Nb3Ag4 (I4/mmm); SG4; cell volume per atom 17.1 Å³ per atom
Ga3BP4 (P-4m2), Pmm2 order; r2SCAN; cell volume per atom 17.9 Å³ per atom
tetragonal Cr$_2$TiV$_5$ (#139); PBEsol; cell volume per atom 12.8 Å³ per atom
monoclinic Au$_4$Pd$_3$Sc$_2$ (#12); HSE06; cell volume per atom 16.9 Å³ per atom
rhombohedral AlSb (#166), pressure: 6 GPa; LDA; cell volume per atom 20.4 Å³ per atom [experiment: AlSb (F-43m) at ambient pressure: volume 28.86 Å³/atom (diffraction)]
tetragonal Bi$_2$CoLa$_4$ (#139); HSE12; cell volume per atom 31.9 Å³ per atom
ZrGe3O8 (C2/m); MACE-MPA-0 (machine-learned potential); cell volume per atom 10.6 Å³ per atom
triclinic C$_2$F$_6$Hg$_2$O$_6$S$_2$ (#2), pressure: 1.5 GPa; HSE06+D3(BJ); cell volume per atom 13.8 Å³ per atom [experiment: C2F6Hg2O6S2 (P-1) at ambient pressure: volume 15.53 Å³/atom (diffraction)]
SbGaH6 (Fm-3m); PBEsol; cell volume per atom 13.2 Å³ per atom
tetragonal C$_5$TaZr$_4$ (#87); BEEF-vdW; cell volume per atom 12.6 Å³ per atom
1T-GeS$_2$ (#164); LDA; cell volume per atom 18.8 Å³ per atom [experiment: GeS2 (I-42d): volume 22.88 Å³/atom (diffraction)]
rhombohedral C$_2$GeSi$_7$ (#160), (11$\bar{2}$0) biaxial strain, ε = -1.5%; PBEsol; cell volume per atom 15.9 Å³ per atom